Mean speed of sound: calculated and measured

### B1 YS
| source | value | notes |
|---|---|---|
| r2SCAN | 3.55 km/s | calculated |
| expt. | 3.546 km/s | single crystal, isotropic average of ultrasonic single-crystal elastic constants |

### Be (P63/mmc)
| source | value | notes |
|---|---|---|
| r2SCAN | 10.2 km/s | calculated |
| expt. | 9.665 km/s | Debye average of CRC Handbook measured speeds |

### hexagonal ReB2 (P63/mmc)
| source | value | notes |
|---|---|---|
| r2SCAN | 5.28 km/s | calculated |
| expt. | 5.164 km/s | hexagonal ReB2 type, 295 K, resonant ultrasound spectroscopy |

### Ruddlesden-Popper SrSm2Al2O7
| source | value | notes |
|---|---|---|
| r2SCAN | 4.57 km/s | calculated |
| expt. | 4.687 km/s | polycrystal, 94.8% dense, ultrasonic |